DFT results

Ag<sub>3</sub>Cu [P-6m2], (11-20)-oriented surface, d<sub>slab</sub> = 4.2 Å by PET-OMAD-S (machine-learned potential) => γ<sub>surf</sub> 1.27 J/m2
Ag<sub>2</sub>In<sub>2</sub>Sn [P4/mbm], (100)-oriented surface, d<sub>slab</sub> = 16.4 Å by OFR2 (remark: doubtful: it includes the strain energy of another functional's geometry) => γ<sub>surf</sub> 0.53 J/m2
NiO<sub>3</sub>Sr [P6<sub>3</sub>mc], (10-10)-oriented surface, d<sub>slab</sub> = 9.3 Å by DFT-PBEsol => γ<sub>surf</sub> 0.63 J/m2
Al<sub>3</sub>AsGa<sub>3</sub>P<sub>5</sub> [P1] by SCAN+rVV10 (remark: doubtful: it includes the strain energy of another functional's geometry) => formation energy per atom -0.57 eV/atom
ordered AlP<sub>0.25</sub>As<sub>0.75</sub> [P3m1], (11-20)-oriented surface, d<sub>slab</sub> = 9.9 Å by hybrid DFT (HSE06) => electron affinity χ 3.67 eV
IrMgZn, film with its surfaces parallel to the (110) planes, thickness ≈ 9 Å, In substituted for the outermost Mg by WC => near-Fermi-level density of states (DOS, window half-width ≈ 0.2 eV) 0.572 states/eV per atom
GeS [Amm2] by DFT (LDA) => near-Fermi-level density of states (DOS, window half-width ≈ 0.4 eV) 0.083 states/eV per atom
Al<sub>2</sub>Cu<sub>3</sub>Ni<sub>3</sub> [P3m1] by PBEsol+DMFT => largest screened d-shell local moment in the paramagnetic phase 0.324 Bohr magnetons, instantaneous d-shell moment (maximum over sites) 1.027 Bohr magnetons
PdPt<sub>5</sub>Se<sub>12</sub> [C2/m], point defect Pt<sub>i</sub><sup>0</sup>, calculated in a cell of 36 atoms by r²SCAN+D3(BJ) => maximum atomic displacement in the host lattice 1.403 angstrom
Ca<sub>2</sub>CrNbO<sub>6</sub> [P2<sub>1</sub>/c] by hybrid DFT (HSE06) (remark: not the ground state) => unit-cell parameter a 5.396 angstrom, unit cell dimension b 5.502 angstrom, c-axis lattice parameter 9.378 angstrom, calculated density 4.672 g/cm3, average nearest-neighbor distance ⟨d<sub>NN</sub>⟩ 2.047 angstrom, conventional unit-cell parameter β 125.0 deg; vs lab value: a = 5.42, b = 5.491 Å (powder, Rietveld refinement, on the paper's own axes)
Cu<sub>2</sub>O<sub>2</sub>S<sub>2</sub>Sr<sub>2</sub>Zn [I4/mmm], (100)-oriented surface, d<sub>slab</sub> = 7.9 Å by DFT-PBEsol => valence band maximum below the vacuum level 4.18 eV
HgS [Cmc21] by Stillinger-Weber (force field) => volume 25.1 A^3/atom; vs lab value: HgS (F-43m): volume 25.05 Å³/atom (diffraction)
In4SiGeS2Te4 [Amm2] by DFT (r2SCAN) (remark: doubtful: it includes the strain energy of another functional's geometry) => ΔE<sub>mix</sub> vs. I4mm In<sub>2</sub>GeSTe<sub>2</sub> and I4mm In<sub>2</sub>SiSTe<sub>2</sub> 9.738 meV atom⁻¹
CaAlSi [I41md], (110) surface, 13.4 Å film by hybrid DFT (HSE06) => near-Fermi-level density of states (DOS, window half-width ≈ 0.2 eV) 0.282 states/eV per atom
Hg<sub>2</sub>In<sub>2</sub>Sr [I4/mmm], point defect Cd<sub>In</sub>, 1/10 substitution by SOGGA11 => near-Fermi-level density of states (DOS, window half-width ≈ 0.4 eV) 0.392 states/eV per atom
HfTaS2Se2 [C2/m], sheet, 1 layer by HISS => near-Fermi-level density of states (DOS, window half-width ≈ 0.2 eV) 0.331 states/eV per atom
Si<sub>6</sub>TiV<sub>2</sub> [C222], point defect Cr<sub>V</sub>, 1/8 substitution by hybrid DFT (HSE06) => near-Fermi-level density of states (DOS, window half-width ≈ 0.4 eV) 0.256 states/eV per atom
Cr<sub>2</sub>Fe<sub>6</sub>V [Immm] by MACE-MPA-0 (machine-learned potential) (remark: doubtful: the cell and its end members may not have kept one structure) => ΔE<sub>mix</sub> vs. I4/mmm VCr<sub>8</sub> and I4/mmm VFe<sub>8</sub> 54.52 meV atom⁻¹
HgSeTe<sub>2</sub>Zn<sub>2</sub> [P3m1], point defect As<sub>Se</sub> (next to 4 Zn), 1/6 substitution by PBEsol+D3 => substitution energy E<sub>sub</sub> 1.47 eV
ScSe<sub>2</sub> [P-1], 2D sheet, 1L by DFT (LDA) => electron affinity χ 4.68 eV
Cs<sub>2</sub>F<sub>7</sub>Pa [C2/c], point defect H<sub>i</sub><sup>0</sup>, calculated in a cell of 40 atoms by DFT (r2SCAN) (remark: doubtful: differences from other cells or methods may come from unequal k-meshes, smearings or other settings) => maximum site-projected spin moment 0.382 Bohr magnetons
HgZn4Se2Te3 [Cm], neutral Se vacancy (next to 1 Hg and 3 Zn), 30-atom cell, from the pure elements by DFT (r2SCAN) => formation energy E<sub>f</sub> 1.82 eV
Ge<sub>3</sub>NiPt<sub>3</sub>SiSr<sub>2</sub> [P-4m2] by DFT-PBEsol => near-Fermi-level density of states (DOS, window half-width ≈ 0.4 eV) 0.523 states/eV per atom, ΔE<sub>mix</sub> vs. P-4m2 Sr<sub>2</sub>NiPt<sub>3</sub>Si<sub>4</sub> and P-4m2 Sr<sub>2</sub>NiPt<sub>3</sub>Ge<sub>4</sub> 1.869 meV atom⁻¹
Al<sub>6</sub>Fe<sub>5</sub>Ni [Cmmm] by PET-OMat-S (machine-learned potential) => formation energy per atom -0.39 eV/atom